{"compound": "PbHfSn2O6", "space_group": "R3", "method": "HSE06", "computed bandgap energy [eV]": 1.72}
{"compound": "Ga5InAsSb5", "space_group": "P3m1", "method": "B1WC", "computed bandgap energy [eV]": 0.82}
{"compound": "lithium peroxide (LiO)", "space_group": "Cmce", "method": "TASK", "computed bandgap energy [eV]": 4.60, "expt.": "LiO (P63/mmc): optical gap = 3.0 eV (powder, 295 K, UV/Vis diffuse reflectance)"}
{"compound": "NaHS", "space_group": "P21/m", "method": "HSE06", "computed bandgap energy [eV]": 4.35}